We ran DFT-HSE06 on BeAg2SnTe3Se (P1, No. 1) and found that its theoretical smallest direct gap is 1.239 eV. When Zr3Pt4Sb4 (I-42m) is calculated with vdW-DF3-opt1, the theoretical smallest direct gap is 1.468 eV. We ran DFT-PBEsol on Be2CdSe2Te (Cmc21) and found that its theoretical smallest direct gap is 1.849 eV. When Li2AgAuHfS4 (I222, No. 23) is calculated with B1WC, the theoretical smallest direct gap is 2.882 eV. When the lithium magnesium hydride Li2MgH4 (I4/mmm, No. 139) is calculated with GW (G₀W₀@r²SCAN), the theoretical smallest direct gap is 6.516 eV. When chalcostibite CuSbS2 (+3% strain along [100], no Poisson relaxation) is calculated with DFT-HSE06, the theoretical smallest direct gap is 1.568 eV. In the lab, unstrained CuSbS2 (orthorhombic chalcostibite, Pnma) shows a smallest direct gap of 1.41 eV (powder, UV-VIS-NIR diffuse reflectance). When α-GeTe (R3m, No. 160) (under biaxial strain of -2.4% in the (10-10) plane) is calculated with DFT-HSE06, the theoretical smallest direct gap is 1.056 eV. When β-HgS (+1% strain along [001], no Poisson relaxation) is calculated with HSEsol, the theoretical smallest direct gap is 0.311 eV, the energy relative to the unstrained cell is 0.669 meV/atom and the uniaxial stress, positive in tension is 0.884 GPa. In the lab, HgS (F-43m) shows an optical gap of 0.54 eV (film, absorption edge from transmission and reflection). We ran DFT-HSE06 on ordered Rb0.25K0.5Na0.25I (P2/m, No. 10) and found that its theoretical smallest direct gap is 4.639 eV, its hole mass (harmonic mean over directions) is 1.061 m_e, its shear modulus (Hill average) is 6.02 GPa, its Young's modulus (Hill average) is 15.39 GPa, its Poisson's ratio (Hill average) is 0.279 and its longitudinal speed of sound in a polycrystal is 2.458 km/s. We ran r²SCAN+rVV10 on Sc2PbTiO6 (R3) (+3.6% biaxial strain in the (0001) plane) and found that its theoretical smallest direct gap is 2.855 eV. We ran DFT-r2SCAN on MgAg2GeSe4 (I-4, No. 82) and found that its theoretical smallest direct gap is 0.998 eV. When the tungsten aluminum oxide WAlO4 (C2/m, No. 12) (under biaxial strain of -0.5% in the (010) plane) is calculated with r²SCAN+SOC, the theoretical smallest direct gap is 1.432 eV.